compound, space group, system, theory, remark, mean atomic volume [Å3/atom], expt.
pyrochlore Bi2O7Sn2, -, -2% biaxial strain in the (110) plane, DFT-HSE06, -, 13.3, -
triclinic C6H12N2S4, "P-1, triclinic", -, HSE06+D3, -, 10.9, -
tetragonal Nb2Ru6Ta3Ti, "P4mm, tetragonal", -, DFT-HSE06, -, 15.5, -
CuAuSn, I4/mmm, -, DFT-r2SCAN, -, 18.1, -
monoclinic Au3Co2Cu5Fe2, "Cm, monoclinic", -1.5% biaxial strain in the (001) plane, DFT-PBEsol, -, 12.6, -
tetragonal AsAu2GaSe4, "I-4, tetragonal", -, SCAN+rVV10, -, 25.2, -
rhombohedral C3CrTaW2, "R3m, rhombohedral", at 6 GPa, DFT-r2SCAN, -, 10.8, -
cubic Ni7W, "Fm-3m, cubic", -, DFT-PBEsol, -, 11.0, -
monoclinic LaN4Sr5, "C2/m, monoclinic", +0.5% biaxial strain in the (100) plane, DFT-r2SCAN, -, 24.3, -
Cd6S5Te, R3, at 6 GPa, PET-MAD-S 1.6+D3(BJ) (machine-learned potential), -, 24.1, -
orthorhombic Cu12SbSn3, "Fmm2, orthorhombic", -, DFT-PBEsol, -, 13.9, -
Y2FeC2, C2/m, spins ferromagnetic, DFT-PBEsol, -, 15.1, -
Zr5Tl, P-62m, -, DFT-r2SCAN, -, 23.1, -
rhombohedral ordered PbS0.25Se0.75, "R-3m, rhombohedral", -, MS-PBEl, -, 28.9, -
monoclinic Al6NiTi, "C2, monoclinic", -0.8% uniaxial strain along [100], DFT-r2SCAN, -, 14.7, -
C49 Ge2Hf, -, -3% uniaxial strain along [100], PET-OMAD-S (machine-learned potential), -, 17.2, unstrained Ge2Hf (Cmcm): volume = 18.03 Å³/atom (diffraction)
tetragonal CoRh2Sn, "I4/mmm, tetragonal", -, PET-OMat-S (machine-learned potential), -, 14.9, -
Ba2RuCdO6, Fm-3m, -, DFT-HSE06, -, 14.2, -
orthorhombic AlSr6Zn, "Pmmm, orthorhombic", -, DFT-r2SCAN, -, 42.6, -
Co4SSe2Te, C222, -, DFT-r2SCAN, -, 17.1, -
monoclinic Ca3SSe2, "Pm, monoclinic", -, DFT-r2SCAN, -, 29.3, -
hexagonal Mn3Si, "P63/mmc, hexagonal", spins 120° order, DFT (LDA), doubtful, 10.4, Mn3Si (Fm-3m): volume = 11.67 Å³/atom (diffraction)
triclinic C18H4I4N4S4, "P-1, triclinic", at 2 GPa, r²SCAN+rVV10, -, 14.1, -
cubic CoGeMnRh, "F-43m, cubic", +2% uniaxial strain along [111], PET-OMat-S (machine-learned potential), -, 13.1, -
CoNi3SiGe, P3m1, -, MACE-MPA-0 (machine-learned potential), -, 11.3, -
KHgN3O6, R3, -, DFT-PBEsol, -, 14.7, -
rhombohedral ordered Cd0.5Hg0.5Se0.5Te0.5, "R3m, rhombohedral", -, DFT-r2SCAN, -, 32.3, -
cubic F6Te, "Im-3m, cubic", at 6 GPa, HSE06+D3, -, 14.5, -
La12PdAuIn4, P-62m, -, DFT-PBEsol, -, 30.1, -
ZrW2NbC4, C2/m, +2.4% biaxial strain in the (001) plane, DFT-PBEsol, -, 11.3, -
orthorhombic Be4CdS2Se3, "Imm2, orthorhombic", -, DFT-HSE06, -, 17.9, -
cubic AlFe2Hf, "Fm-3m, cubic", -2% uniaxial strain along [110], SevenNet-0 (machine-learned potential), -, 13.5, -